Calculated properties

K₄ZnAs₂ (potassium zinc arsenide) (R-3m); PET-MAD-S 1.6 (machine-learned potential); atomic volume: 36 Å3/atom [expt.: volume = 36.67 Å³/atom (293 K, diffraction)]